Calculated properties

Li4UO5 (space group I4/m) by PBEsol -> mean atomic volume 9.9 Å3/atom
Pd$_2$SbTe$_3$ (space group P$\bar{3}$m1) by rev-vdW-DF2 -> mean atomic volume 25.6 Å3/atom
CTe$_2$ (space group P4$_2$/mnm), at 1.5 GPa by rVV10 -> mean atomic volume 31.3 Å3/atom
SrPtO$_3$ (space group Imma) by PBEsol -> mean atomic volume 12.4 Å3/atom
MgZnPt6 (space group Fm-3m), -2.4% biaxial strain in the (111) plane by PET-OMAD-S (machine-learned potential) -> mean atomic volume 14.3 Å3/atom
In$_7$P$_5$As$_2$ (space group I$\bar{4}$m2), +1.5% biaxial strain in the (100) plane by PBEsol -> mean atomic volume 26.7 Å3/atom
Co$_2$HfGe$_2$ (space group I4/mmm) by rVV10 -> mean atomic volume 14.9 Å3/atom
Fe4CoPd2Ni (space group I4/mmm) by PBEsol -> mean atomic volume 12.0 Å3/atom
BaAl$_2$In$_2$O$_7$ (space group P6$_3$/m), at 4.5 GPa by MACE-MPA-0 (machine-learned potential) -> mean atomic volume 14.0 Å3/atom
HfZrTi$_6$Mn$_4$ (space group I4/mmm), at 5 GPa by HSE06 -> mean atomic volume 14.9 Å3/atom
Mg$_2$Ge$_2$Sb$_3$P (space group C2) by MACE-MPA-0 (machine-learned potential) -> mean atomic volume 29.0 Å3/atom
cubic CaZrO$_3$ by PBEsol -> mean atomic volume 13.8 Å3/atom [observed: volume 12.99 Å³/atom (diffraction)]
PbGe$_3$Te$_4$ (space group R$\bar{3}$m) by PBEsol -> mean atomic volume 27.5 Å3/atom
Fr$_3$CuAg$_2$Sb$_2$ (space group C2/m) by r2SCAN -> mean atomic volume 38.5 Å3/atom
Na$_2$AgTlF$_6$ (space group R3), at 2.5 GPa by PET-OMat-S (machine-learned potential) -> mean atomic volume 15.0 Å3/atom
MnFe$_5$Ni$_2$ (space group I4/mmm) by r2SCAN -> mean atomic volume 11.8 Å3/atom
Rb$_3$NiH$_6$ (space group Fm$\bar{3}$m) by N12 -> mean atomic volume 16.1 Å3/atom
SnS2 (space group R-3m), +2.4% uniaxial strain along [1-100] by HSE06+D3 -> mean atomic volume 24.0 Å3/atom
C$_6$H$_{14}$Cl$_4$CoSb$_2$ (space group P2$_1$/c) by rVV10 -> mean atomic volume 12.9 Å3/atom
Na$_2$PtS$_2$ (space group Immm), +0.8% uniaxial strain along [010] by r2SCAN -> mean atomic volume 19.9 Å3/atom
Ni$_5$In$_2$ (space group Cccm) by PBEsol -> mean atomic volume 13.1 Å3/atom
SrMgAl$_4$ (space group P6/mmm) by PBEsol -> mean atomic volume 21.9 Å3/atom
Li$_2$HfSSe$_2$ (space group C2/m) by PBEsol -> mean atomic volume 20.3 Å3/atom
Ni2CuIn4 (space group R-3m) by PBEsol -> mean atomic volume 18.4 Å3/atom